behoite (beryllium hydroxide) / r²SCAN+rVV10 / G 42 GPa / Young modulus 102 GPa
hexagonal Sn3ZnZr5 (P63/mcm) / r²SCAN / G 74 GPa / Young modulus 183 GPa
orthorhombic hafnium diphosphide (Pnma) / r²SCAN / G 94 GPa / Young modulus 229 GPa
orthorhombic AlMnZr (Amm2) / r²SCAN / G 83 GPa / Young modulus 194 GPa
CuAl2-type iron digermanide / r²SCAN / G 88 GPa / Young modulus 212 GPa
monoclinic ordered Ga0.25Al0.75N (Pm) / r²SCAN / G 127 GPa / Young modulus 317 GPa
monoclinic Fe2Ge3O8 (C2/m) / r²SCAN+U / G 63 GPa / Young modulus 168 GPa
orthorhombic sodium hydrogen cyanamide (Pbcm) / r²SCAN+rVV10 / G 18 GPa / Young modulus 46 GPa
KPtBi2 (R3m) / r²SCAN / G 12 GPa / Young modulus 32 GPa
tetragonal CrGeSbO6 (P42nm) / r²SCAN+U / G 128 GPa / Young modulus 324 GPa
altaite (lead telluride) / r²SCAN+rVV10 / G 28 GPa / Young modulus 69 GPa; vs measured: shear modulus = 23.1 GPa, Young's modulus = 54.1 GPa (rock salt, ultrasonic sound velocity)
orthorhombic PtHfGe (Pnma), non-spin-polarized / r²SCAN / G 87.1 GPa / Young modulus 227 GPa
triclinic V2Zn2CuO8 (P-1) / r²SCAN+U+rVV10 / G 35.3 GPa / Young modulus 93.1 GPa
hexagonal Ru7W (P-6m2) / r²SCAN / G 197.6 GPa / Young modulus 496 GPa
tetragonal HfAg4Te4 (I-42m) / r²SCAN / G 14 GPa / Young modulus 37 GPa
tetragonal Y2SbO2 (I4/mmm) / r²SCAN / G 36 GPa / Young modulus 93 GPa